First-principles data

We ran DFT-r2SCAN on a neutral Al-on-Ta antisite in Al1 B8 Mg2 Ta1 (No. 191) (48-atom supercell) and found that its mean outward NN displacement Δr around the defect is -0.029 angstrom and its maximum atomic displacement in the host lattice is 0.039 angstrom. When a neutral Pt-on-Nb antisite in Nb1 Pd2 Pt5 (No. 139) (pure-element reservoirs, 32-atom supercell) is calculated with DFT-r2SCAN, the defect formation energy is 2.86 eV. When a neutral Ag-on-Au antisite (next to 4 Ag and 8 Au) in Ag1 Au4 (No. 139) (25-atom supercell) is calculated with DFT (LDA), the DOS within ~0.4 eV of EF is 0.256 states/eV per atom. We ran DFT-PBEsol on the (010) surface of aluminum tetraoxycarbide (Al4CO4) (No. 36) (8.6 Å slab) and found that its calculated minimum direct band gap is 0.576 eV. We ran PBEsol+DMFT on FeCo2Ga4 (I4/mmm) and found that its highest long-lived on-site d-electron moment in the paramagnetic (PM) phase is 0.389 μB, its largest unscreened (instantaneous) d-shell local moment is 1.770 μB and its quasiparticle mass enhancement is 1.554. We ran DFT-HSE06 on C2 Hf3 N4 Ti5 (No. 1) and found that its DOS within ~0.4 eV of EF is 0.264 states/eV per atom. We ran DFT-PBEsol on Zn substituting for Cu (4-fold site) in Ca2MgCu3As4 (P-4m2) (1 in 12) (remark: doubtful) and found that its substitution energy E_sub is 0.19 eV. When N-site O (site 2 of 2) in C1 Hf8 N4 (No. 166) (on 1 of 8 sublattice sites) is calculated with r²SCAN+D3(BJ)-ATM, the DOS within ~0.4 eV of EF is 0.429 states/eV per atom. We ran r²SCAN-L on C3 Ge2 Si7 (No. 8) and found that its DOS within ~0.4 eV of EF is 0.097 states/eV per atom. We ran DFT-PBEsol on a neutral N vacancy (site 2 of 5) in TaMo4N5 (Amm2) (50-atom cell) and found that its DOS within ~0.4 eV of EF is 0.457 states/eV per atom. When Mo-site Zr (site 1 of 2) in beta-magnesium molybdate (on 1 of 4 sublattice sites) is calculated with DFT-HSE06, the calculated widest DOS gap near the Fermi level EF is 2.154 eV, the calculated ε(lowest unoccupied) − ε(highest occupied) is 2.109 eV, the total spin moment ms of the cell is 2 μB and the max. atomic spin moment ms is 0.824 μB. Measurements on MgMoO4 (C2/m) find an optical gap of 4.97 eV (the energy at which the edge's Urbach tails converge, from 100 to 500 K, by optical absorption, on a single crystal). When Bi5 Cu2 O12 (No. 12) is calculated with DFT (LDA), the DOS within ~0.4 eV of EF is 0.622 states/eV per atom and the max. atomic spin moment ms is 0.000 μB. When Mn substituting for Al (12-fold site) in Fe5Al8 (I-43m) (1 in 16) is calculated with DFT-HSE06 (remark: doubtful), the total spin moment ms of the cell is 23.22 μB. We ran GAM on a neutral missing Ba atom (14-fold site) in Ba4 Bi1 O1 Te1 (No. 11) (pure-element reservoirs, 28-atom supercell) (remark: doubtful: it includes the strain energy of another functional's geometry) and found that its defect formation energy is -0.88 eV. When the (110) surface of Ti2TaNi (P4/mmm) (8.4 Å film) is calculated with DFT-HSE06, the workfunction is 4.35 eV. When Zn-site vanadium in ilmenite-type zinc metatitanate (doped with 25% vanadium) is calculated with DFT-PBEsol, the total spin moment ms of the cell is 3 μB and the max. atomic spin moment ms is 1.790 μB. When the (100) surface of Cu2Ge3O8 (C2/m) (14.4 Å film) is calculated with DFT-r2SCAN (remark: not the ground state), the max. atomic spin moment ms is 0.709 μB. We ran DFT-PBEsol on F6 Na1 Re1 (No. 225) and found that its total magnetic moment per atom is 0.25 μB/atom. We ran LAK on a neutral missing Zn atom (site 3 of 4) in Hg2 Se1 Te5 Zn4 (No. 8) (36-atom supercell) and found that its calculated widest DOS gap near the Fermi level EF is 0.949 eV and its calculated ε(lowest unoccupied) − ε(highest occupied) is 0.000 eV. When Pd2 Sb1 Y1 (11-20) (No. 194) (11.3 Å slab) is calculated with DFT-r2SCAN, the surface energy per unit area is 1.17 J/m². We ran DFT-r2SCAN on Au7 Pd4 (100) (No. 2) (9.6 Å slab) and found that its avg. NN distance rNN is 2.767 angstrom, its extent of the slab's atomic coordinates along the surface normal is 8.829 angstrom and its shortest interatomic distance is 2.690 angstrom. When MgAlGaS2Se2 (P1) is calculated with DFT-HSE06, the hole effective mass mh* harmonically averaged over directions is 1.264 mₑ and the ΔE_mix vs. P1 MgGa2S2Se2 and P1 MgAl2S2Se2 is 0.585 meV/atom. We ran DFT (LDA) on Sn-site Sb in Ba3 Pt4 Sn4 (No. 217) (doped with 25% antimony) and found that its DOS within ~0.4 eV of EF is 0.537 states/eV per atom. When Co1 Pd1 Ti2 (No. 123) is calculated with PBEsol+DMFT, the calculated E_gap is 0.00 eV.